orthorhombic BeSiN2 (Pna21): theory against experiment

Density
- calculated, PBEsol: 3.236 g/cm³
- calculated, BEEF-vdW: 3.19 g/cm³
- calculated, optB86b-vdW: 3.21 g/cm³
- calculated, r²SCAN+rVV10: 3.25 g/cm³
- calculated, SCAN: 3.26 g/cm³
- calculated, r²SCAN: 3.24 g/cm³
- calculated, HSE06+D3: 3.34 g/cm³
- calculated, derived from the RPA on the volume (on r²SCAN's orbitals): 3.232 g/cm³
- calculated, HSE06: 3.26 g/cm³
- calculated, PBE: 3.186 g/cm³
- calculated, r²SCANh: 3.26 g/cm³
- measured: 3.24 g/cm³ (298 K, X-ray)

Volume
- calculated, BLYP: 8.64 Å³/atom
- calculated, LDA: 8.14 Å³/atom
- calculated, HISS: 8.188 Å³/atom
- calculated, BEEF-vdW: 8.49 Å³/atom
- calculated, HSE06: 8.28 Å³/atom
- calculated, revPBE+D3: 8.19 Å³/atom
- calculated, HSE06+D3: 8.09 Å³/atom
- calculated, PET-OMat-S (machine-learned potential): 8.506 Å³/atom
- calculated, rVV10: 8.57 Å³/atom
- calculated, PBEsol: 8.34 Å³/atom
- calculated, PBE0: 8.28 Å³/atom
- calculated, r²SCAN: 8.34 Å³/atom
- calculated, AFQMC on the volume (with the RPA's size correction): 8.37 Å³/atom
- calculated, r²SCAN+rVV10: 8.31 Å³/atom
- measured: 8.36 Å³/atom (diffraction)